With r2SCAN+rVV10, we obtain for K₂SbBr₆ [P2₁/c] a V/N of 32.3 Å3/atom. Calculations on BaCr₂O₄ [P2₁/m] with r2SCAN+U yield a V/N of 13.5 Å3/atom. In experiments on BaCr2O4 (Pmmn), the volume is 13.37 Å³/atom (diffraction). Calculations on bismuth orthotantalate (BiTaO₄) [P2/c] with DFT (r2SCAN) yield a V/N of 13.3 Å3/atom. In experiments on BiTaO4 (Pnna), the volume is 13.72 Å³/atom (diffraction). Calculations on Rb₂IrCl₆ [Fm-3m] with r2SCAN+rVV10 yield a V/N of 25.9 Å3/atom. Calculations on lithium rhenate(VII) (LiReO₄) [Cmcm] with r2SCAN+rVV10 yield a V/N of 12.8 Å3/atom. Measurements on LiReO4 (P-1) find a volume of 14.47 Å³/atom (diffraction). With DFT (r2SCAN), we obtain for K4CrAgAs2 [Pmma] a V/N of 30.0 Å3/atom. Calculations on CsBiFeI₇ [R3m] with DFT-PBE yield a V/N of 50.0 Å3/atom. With DFT (r2SCAN), we obtain for AgHgVO4 [Cmcm] a V/N of 14.6 Å3/atom. As measured, AgHgVO4 (C2) has a volume of 14.04 Å³/atom (293 K, diffraction). Calculations on LuBrF₂ [Cmcm] with HSE06+D3 yield a V/N of 17.6 Å3/atom. Calculations on NiGa₃ [P4/mmm] with DFT (r2SCAN) yield a V/N of 14.8 Å3/atom. With DFT (r2SCAN), we obtain for anticotunnite dilithium sulfide a V/N of 14.4 Å3/atom. Experiment gives Li2S (Fm-3m) a volume of 15.62 Å³/atom (diffraction). Calculations on MnCrO4 [P21/c] with r2SCAN+rVV10 yield a V/N of 9.2 Å3/atom. Measurements on MnCrO4 (Cmcm) find a volume of 12.84 Å³/atom (298 K, diffraction).